Computed values

Q: What does vdW-DF2 give for perovskite CaCl3Cs?
A: The mean atomic volume is 32.9 Å3/atom.

Task: estimate the PET-OMat (a learned potential that was trained on PBE), at its own relaxed structure and not DFT's result for B1 HK.
Answer: mean atomic volume 23.2 Å3/atom
As measured, it has a volume of 23.15 Å³/atom (diffraction).